Computed values

trigonal CdSb₄Te₇ (P-3m1) by optB86b-vdW -> net magnetic moment μ 0.0 Bohr magnetons per atom
tetragonal Ta₂VB₂ (P4/mbm), (201) slab by r2SCAN -> vacuum work function 4.5 eV
orthorhombic SrIrIn₂ (Cmcm) by r2SCAN+rVV10 -> bulk modulus B 65 GPa
Ti3RuPd4 (P4/mmm) by r2SCAN -> volume per atom 15 Å3/atom
orthorhombic Sm₃Rh₂Ge₃ (Cmcm) by r2SCAN -> crystal density 8.67 g/cc, energy above the lowest-energy combination of other phases 10 meV per atom, DOS at the Fermi level 0.50 per eV per atom
tetragonal Ti₂Cu₃ (P4/nmm), (112) slab by r2SCAN -> vacuum work function 3.9 eV
rhombohedral NaNdO₂ (R-3m) by r2SCAN -> ΔEf -2.8 eV atom⁻¹
tetragonal K₂SrTa₂O₇ (I4/mmm), (001) slab by r2SCAN -> E_ads (H₂O, metal/metalloid ion site) -0.70 eV, E_ads (NH₃, metal/metalloid ion site) -0.35 eV, cation-site adsorption energy of H₂O relative to that of NH₃ -0.35 eV
SrGa2O4 (Ama2), (100) surface by r2SCAN -> surface energy 1.0 J m-2
Sc3MgCo2 (P4/mmm) by r2SCAN -> volume per atom 18 Å3/atom
BaGa2Sb2 (Pnma) by HSE06 -> theoretical smallest direct gap 0.51 eV, theoretical band gap in the presence of spin-orbit coupling 0.41 eV; vs measured: band gap = 0.35 eV (orthorhombic, approximate)
orthorhombic Ca₂CeO₄ (Pbam) by a calculation of effective masses (r2SCAN on HSE06's structure, without spin-orbit coupling) -> DOS effective mass of electrons mde 22.80 m₀, hole DOS mass 3.43 m₀, average hole effective mass 3.48 m₀, minimum CB to CB+1 separation ΔE_min around the CBM 0.00 eV, m*e along the lightest axis 9.27 m₀, magnitude of the exchange splitting of the conduction band edge 0.00 eV
TiCrB4 (P6/mmm) by r2SCAN -> crystal density 4.85 g/cc, energy above the lowest-energy combination of other phases 14 meV per atom, cohesive energy Ec 6.21 eV atom⁻¹, DOS at the Fermi level 0.29 per eV per atom
Co2SiO4 (Fd-3m) by HSE06 -> volume per atom 10 Å3/atom; vs measured: Co2SiO4 (Pnma): volume = 10.56 Å³/atom (300 K, diffraction)
orthorhombic Nb₅Ge (Cmmm) by LDA -> net magnetic moment μ 0.0 Bohr magnetons per atom
DyCu2Ge2 (I4/mmm), (116) surface by PBEsol -> vacuum work function 4.1 eV